DFT results

[PBE] monoclinic AgAu₃Cu₂Sn₂ (space group Pm), biaxial ε_∥ = -3%, (001) plane: density of states within about 0.2 eV of the Fermi level = 0.322 states/eV per atom, energy relative to the unstrained cell = 10.62 meV/atom, mean in-plane stress, positive in tension = -2.996 GPa
[MACE-MPA-0 (machine-learned potential)] Hf2TaNbC4 (space group C2/m): volume = 11.8 Å³/atom
[LDA] orthorhombic CuHfTiP₃ (space group Pmm2): volume = 14.7 Å³/atom
[PBE] PbAl2HfO6 (space group P4/mmm), at 6 GPa: lowest optical phonon at the zone centre (negative if imaginary) = -214.8 cm⁻¹
[vdW-DF2] TaVO4 (space group Cmmm): density of states at the Fermi level = 0.519 states/eV per atom, spin polarisation near the Fermi level = 99.99 %, largest spin moment on one atom = 1.829 μB
[PBEsol] BaSrHf2O6 (space group P4/mmm), +3% biaxial strain in the (110) plane: mean in-plane stress, positive in tension = 9.110 GPa
[LDA] orthorhombic HfMoSi₂ (space group Pmm2): transverse speed of sound in a polycrystal = 2.922 km/s, elastic Debye temperature = 390.2 K
[rev-vdW-DF2] Cd2ZnSe3 (space group I4/mmm): density = 6.653 g/cm³, mean distance to the nearest neighbour = 2.732 Å, lattice constant a = 3.968 Å, lattice constant c = 16.71 Å, mean distance from the Cd site to its 6 nearest neighbours = 2.818 Å
[PBE+rVV10L] trigonal ordered W₀.₅Mo₀.₅Al₅ (space group P312) (remark: doubtful: it includes the strain energy of another functional's geometry): formation energy = -0.20 eV/atom
[LAK] Ta3TiSi8 (space group C222), -2.4% uniaxial strain along [010]: density of states within about 0.4 eV of the Fermi level = 0.257 states/eV per atom, energy relative to the unstrained cell = 9.040 meV/atom, uniaxial stress, positive in tension = -8.744 GPa
[PBE+D3(BJ)+SOC] tetragonal Li₄Na₂HgPb (space group P4/mmm) (remark: doubtful: it includes the strain energy of another functional's geometry): formation energy = -0.27 eV/atom
[PBE] hexagonal Mg₁₂NiGeSi₄ (space group P6̄2m): formation energy = -0.10 eV/atom
[PET-OMAD-S (machine-learned potential)] monoclinic ordered CuIn₀.₇₅Al₀.₂₅O₂ (space group P2/m), -1% uniaxial strain parallel to [001]: volume = 12.7 Å³/atom
[PET-OMAD-S+D3(BJ) (machine-learned potential)] trigonal Ga₆PAs₅ (space group P3m1), biaxial ε_∥ = -1.2%, (101̄0) plane: volume = 21.2 Å³/atom
[r2SCAN] rhombohedral ordered MnHf₀.₅Ti₀.₅O₃ (space group R3) (remark: doubtful): hole mass (harmonic mean over directions) = 5.834 m_e
[PBEsol] tetragonal CuGe₂ (space group I4/mcm), initial space group I4/mcm: formation energy = 0.10 eV/atom
[PBE] hexagonal sodium monosulfide (space group P6₃/mmc): lattice constant a = 4.661 Å, lattice constant c = 6.647 Å, density = 2.072 g/cm³, mean distance to the nearest neighbour = 2.848 Å; vs measured: Na2S (C1, Fm-3m): density = 1.856 g/cm³
[HSE06@PBE] GeSiAs2O (space group Cc), -1.2% biaxial strain in the (100) plane (remark: doubtful: the step to a band edge, which was taken from another method's bands, may not hold here): calculated band gap = 1.25 eV
[PBEsol] CdP4 (space group P21/c), +1.5% uniaxial strain along [001]: lattice constant a = 5.200 Å, lattice constant b = 5.101 Å, lattice constant c = 7.715 Å, density = 3.886 g/cm³, mean distance to the nearest neighbour = 2.274 Å, shortest distance from P to its first shell of neighbours = 2.187 Å; vs measured: CdP4 (P21/c): a = 5.27, b = 5.19, c = 7.66 Å (X-ray diffraction, on the paper's own axes); unstrained CdP4 (monoclinic, P21/c): density = 3.9 g/cm³
[revPBE] trigonal ordered W₀.₂₅Mo₀.₇₅N (space group P3̄m1) (remark: doubtful: it includes the strain energy of another functional's geometry): formation energy = -0.37 eV/atom
[PBE] tetragonal IrCo₂Al₆ (space group P4/mmm), at 4 GPa: lattice constant a = 4.131 Å, lattice constant c = 8.066 Å, density = 5.694 g/cm³, mean distance to the nearest neighbour = 2.451 Å, mean distance from the Ir site to its 10 nearest neighbours = 2.554 Å
[PBE] orthorhombic tridymite (SiO2) (space group C2221), +3% uniaxial strain along [010], other dimensions held: energy relative to the unstrained cell = 3.550 meV/atom, uniaxial stress, positive in tension = 2.364 GPa
[HSE06@PBE] hexagonal AlB₅N₆ (space group P6̄m2), at 0.5 GPa: calculated band gap = 5.14 eV
[PBE] Co2PtPd3Ni6 (space group Pmm2): density = 10.86 g/cm³, mean distance to the nearest neighbour = 2.546 Å, lattice constant a = 3.664 Å, lattice constant b = 3.701 Å, lattice constant c = 11.10 Å, mean distance from the Co site to its 12 nearest neighbours = 2.584 Å
[MACE-MPA-0 (machine-learned potential)] rocksalt yttrium monoselenide, biaxial ε_∥ = -2%, (001) plane (remark: without LO-TO splitting): highest zone-center phonon frequency = 195 cm-1
[rev-vdW-DF2] monoclinic Mg₂CdSnO₄ (space group Pm), at 4 GPa (remark: doubtful: the cells may differ in a second way, such as a distortion that only some of them made, so their differences needn't come from the stated change): hole mass (harmonic mean over directions) = 0.679 m_e
[PBEsol] trigonal Ni₂GaAl₂ (space group P3m1): volume = 13.5 Å³/atom
[PBE] CdSc2O4 (space group Fd-3m): mean electron effective mass = 0.37 m_e
[GW (G₀W₀@PBE)] Al2CO (space group P-6m2), at 3 GPa: calculated smallest direct gap = 3.377 eV
[r2SCAN] Ca2TiVO6 (space group P4/mmm), at 1.5 GPa (remark: doubtful): net magnetic moment = 0.10 μB/atom
[LDA] orthorhombic ordered Ge₀.₅Si₀.₅O₂ (space group Cmmm), biaxial ε_∥ = +2%, (001) plane: hole mass (harmonic mean over directions) = 1.330 m_e, energy relative to the unstrained cell = 9.443 meV/atom, mean in-plane stress, positive in tension = 8.480 GPa
[RPBE] hexagonal MoPdGe (space group P6̄2m), biaxial ε_∥ = +3%, (101̄0) plane: density of states within about 0.2 eV of the Fermi level = 0.848 states/eV per atom